Computed values

Calculations on CsTlLi2Br4 (I-42m) with SOGGA yield a calculated band gap E_g of 3.48 eV.

Calculations on WTaMoCo5 (Cm) with HSE06 yield a calculated band gap E_g of 0.00 eV.

With HSE06+D3, we obtain for C5H12O4 (I-4) (at 6 GPa) a calculated band gap E_g of 7.04 eV.

Calculations on Pd2B (Pnnm) (-2.4% axial strain in the [010] direction) with PET-OMat-S (machine-learned potential) yield a cell volume per atom of 12.9 Å³/atom. Measurements on unstrained Pd2B (Pnnm) find a volume of 12.47 Å³/atom (diffraction).

With r²SCAN, we obtain for Zr2Si (P-62m) an electronic density of states near the Fermi level (within about 0.2 eV) of 0.637 states/eV per atom and a total energy with respect to the P4/nmm structure of -68.83 meV/atom.

With r²SCAN, we obtain for RbAgSiCl6 (P312) (under 1 GPa) a median ħω of optical transitions of 10.01 eV.

Calculations on 3C-AlN ([110], [001] shear strain component = +4.5%) with r²SCAN yield a calculated lowest direct band-gap energy E_dir of 4.653 eV. Experimentally, AlN (F-43m) has a smallest direct gap of 5.93 eV (film, spectroscopic ellipsometry).

With PET-OMat-S (machine-learned potential), we obtain for CuScS2 (P-4m2) a formation energy from the elements of -1.16 eV/atom.

With r2SCAN+D3(BJ), we obtain for Sr2NCl (Fd-3m) a conduction-band effective mass of 0.50 m₀.

Calculations on In3Al3N4As2 (P3m1) with PET-OMat-S (machine-learned potential) yield a single-crystal elastic constant C11 of 139.4 GPa, a single-crystal elastic constant C12 of 76.10 GPa, a single-crystal elastic constant C13 of 44.47 GPa, a single-crystal elastic constant C33 of 96.34 GPa and a single-crystal elastic constant C44 of -17.01 GPa.

With PET-OMat-S (machine-learned potential), we obtain for RhPt5 (P4/mmm) (+4.5% (001) biaxial strain, out-of-plane dimension fixed) a total energy per atom referenced to zero strain of 86.53 meV/atom and an average in-plane normal stress (+ tensile, − compressive) of 17.92 GPa.

Calculations on ordered Mg0.4Hg0.6S (I-4m2) with r²SCAN yield a conduction-band effective mass of 0.15 m₀.

Calculations on Ba2TlNbO6 (I4/m) with GGA-PBEsol yield a conduction-band effective mass of 0.33 m₀.

Calculations on BeTl2GeTe4 (I-42m) (I-42m order with 33% unlike pairs) with PBEsol+D3(BJ) (remark: doubtful: it includes the strain energy of another functional's geometry) yield an E_rel (reference: I-42m ordering, 100% unlike pairs) of 26.50 meV/atom.

Calculations on WPt5 (P4/mmm) with PET-OMat-S (machine-learned potential) yield a formation energy from the elements of -0.16 eV/atom.

Calculations on Co4Pt5Cd (P4/mmm) with GGA-PBEsol yield a single-crystal elastic constant C11 of 421.2 GPa, a single-crystal elastic constant C12 of 103.4 GPa, a single-crystal elastic constant C13 of 175.4 GPa, a single-crystal elastic constant C33 of 312.5 GPa, a single-crystal elastic constant C44 of 104.0 GPa and an isotropic Poisson ratio (VRH) of 0.312.

Calculations on Nb2NiAl3 (P63/mmc) ((10-10) in-plane biaxial strain of -1.2%) with GGA-PBEsol yield a cell volume per atom of 14.3 Å³/atom.

Calculations on Cr5Ga2C3 (R-3m) (under 12 GPa) with GGA-PBEsol yield a calculated band gap E_g of 0.00 eV.

With LDA, we obtain for ScIr2In (Fm-3m) an electronic density of states near the Fermi level (within about 0.2 eV) of 0.176 states/eV per atom and an average Fermi velocity of 4.488 10⁵ m/s.

Calculations on Sn3Hg3S2Te4 (Pm) with MACE-MPA-0 (machine-learned potential) yield a cell volume per atom of 30.3 Å³/atom.

With PET-MAD-S 1.6 (machine-learned potential), we obtain for V4GaSi (P4/mmm) a bulk modulus B of 167 GPa.

With SevenNet-0 (machine-learned potential), we obtain for SrPdF5 (Immm) (remark: doubtful: it relaxed to a cell whose proportions differ from the given one's by over 8%) a cell volume per atom of 17.9 Å³/atom.

With GGA-PBEsol, we obtain for Sc6AsP4Bi (C2/m) an electronic density of states near the Fermi level (within about 0.4 eV) of 0.196 states/eV per atom.

Calculations on La4ZnAg5 (Amm2) with GGA-PBEsol yield a formation energy from the elements of -0.27 eV/atom.